{"compound": "niobium mononitride", "space_group": "Fm-3m, #225", "method": "DFT-LDA", "elastic constant C44 [GPa]": 83.14, "Poisson's ratio (Hill average)": 0.320, "longitudinal speed of sound in a polycrystal [km/s]": 7.962, "transverse speed of sound in a polycrystal [km/s]": 4.094, "elastic Debye temperature [K]": 626.6, "experimental value": "C44 117 GPa (295 K, neutron scattering), Poisson's ratio 0.26 (sound velocity), Debye temperature 363 K (calorimetric, heat capacity); NbN (hexagonal epsilon-NbN, P63/mmc): longitudinal speed of sound 8.77 km/s (ceramic, 300 K, ultrasonic interferometry), transverse speed of sound 4.91 km/s (ceramic, 300 K, ultrasonic interferometry)"}
{"compound": "Tm2Co3Al9", "space_group": "Cmcm", "method": "DFT (PBE)", "lattice constant a [Å]": 12.68, "lattice constant b [Å]": 7.432, "lattice constant c [Å]": 9.253}
{"compound": "magnesium metatitanate", "space_group": "C2/m, #12", "method": "DFT-LDA", "volume [Å³ per atom]": 11.1, "experimental value": "MgTiO3 (R-3): volume 10.25 Å³/atom (diffraction)"}
{"compound": "ordered Ga0.75Al0.25P0.75Sb0.25", "space_group": "Pmm2, #25", "method": "PET-MAD-S 1.6 (machine-learned potential)", "shear modulus (Hill average) [GPa]": 42.96, "Young's modulus (Hill average) [GPa]": 107.0, "Poisson's ratio (Hill average)": 0.246, "Vickers hardness (empirical estimate) [GPa]": 6.487, "longitudinal speed of sound in a polycrystal [km/s]": 5.507, "transverse speed of sound in a polycrystal [km/s]": 3.197}
{"compound": "ordered Hf0.5Ti0.5O2", "space_group": "C2, #5", "system": "+2% biaxial strain in the (001) plane, other dimensions held", "method": "DFT (PBEsol)", "mean in-plane stress, positive in tension [GPa]": 6.734}
{"compound": "lutetium orthoaluminate", "space_group": "P6_3/mmc, #194", "method": "DFT (PBE)", "volume [Å³ per atom]": 11.4}
{"compound": "ErSi2", "space_group": "P6/mmm", "system": "-1% biaxial strain in the (0001) plane", "method": "CHGNet 0.3.0 (machine-learned potential)", "energy relative to the unstrained cell [meV/atom]": 1.777, "mean in-plane stress, positive in tension [GPa]": -1.628}
{"compound": "KLaHf2O6", "space_group": "Pmm2, #25", "method": "DFT (PBE)", "remark": "doubtful", "hole mass (harmonic mean over directions) [m_e]": 1.508}
{"compound": "MoSSe", "space_group": "Cm, #8", "method": "GFN1-xTB (tight binding)", "remark": "doubtful: it relaxed to a cell whose proportions differ from the given one's by over 8%", "hole mass (harmonic mean over directions) [m_e]": 1.266}
{"compound": "LaCo4Ni6Ge2", "space_group": "P4/nmm, #129", "method": "DFT (PBE)", "largest spin moment on one atom [μB]": 1.560}
{"compound": "BaTiO3", "space_group": "Amm2", "system": "-2.4% biaxial strain in the (001) plane", "method": "DFT-LDA", "hole mass (harmonic mean over directions) [m_e]": 1.226}
{"compound": "LiVNBr", "space_group": "P-6m2, #187", "method": "DFT-LDA", "density of states within about 0.2 eV of the Fermi level [states/eV per atom]": 0.521, "spin polarisation near the Fermi level [%]": -15.66, "largest spin moment on one atom [μB]": 0.735}
{"compound": "K4SrSe2I2", "space_group": "P4/mmm, #123", "method": "PET-OMat-S (machine-learned potential)", "energy of formation [eV per atom]": -1.32}
{"compound": "MgSn3Cd2O6", "space_group": "P4mm, #99", "system": "at 1.5 GPa", "method": "r2SCAN meta-GGA", "mean electron mass [electron masses]": 1.22}
{"compound": "Ge4SnC3", "space_group": "P3m1", "system": "+0.5% biaxial strain in the (0001) plane", "method": "PET-OMat-S (machine-learned potential)", "energy relative to the unstrained cell [meV/atom]": 0.496, "mean in-plane stress, positive in tension [GPa]": 0.980}
{"compound": "Mo2Al", "space_group": "I4/mmm, #139", "method": "PET-OMat-S (machine-learned potential)", "volume [Å³ per atom]": 15.6}
{"compound": "Nb2TiWO8", "space_group": "Cm, #8", "system": "-1.5% uniaxial strain along [001]", "method": "DFT (PBE)", "theoretical band gap [eV]": 0.00}
{"compound": "ordered Zn0.75Hg0.25Te", "space_group": "P-43m, #215", "system": "at 2 GPa", "method": "HSE06@PBE", "theoretical smallest direct gap [eV]": 1.713}
{"compound": "SrBiFeMnO6", "space_group": "R3", "system": "-3% uniaxial strain along [0001]", "method": "DFT-LDA", "largest spin moment on one atom [μB]": 3.763}
{"compound": "thortveitite-type indium digermanate", "space_group": "C2/m, #12", "system": "at 5 GPa", "method": "DFT (PBEsol)", "longest distance from Ge to its first shell of neighbours [Å]": 1.755, "change in volume [%]": -3.430}
{"compound": "CdCu5O6", "space_group": "P3m1", "method": "MACE-MPA-0 (machine-learned potential)", "volume [Å³ per atom]": 12.4}
{"compound": "ordered CaZr0.5Ti0.5O3", "space_group": "P4/mmm, #123", "method": "MACE-MPA-0 (machine-learned potential)", "energy of formation [eV per atom]": -3.20}
{"compound": "zinc-blende ZnS", "space_group": "F-43m, #216", "method": "GW (G0W0 from PBE)", "theoretical smallest direct gap [eV]": 3.417, "experimental value": "band gap 3.7 eV (zincblende, 300 K)"}
{"compound": "ordered InSe0.5S0.5", "system": "sheet", "method": "DFT (PBE)", "remark": "doubtful", "electron affinity [eV]": 3.82}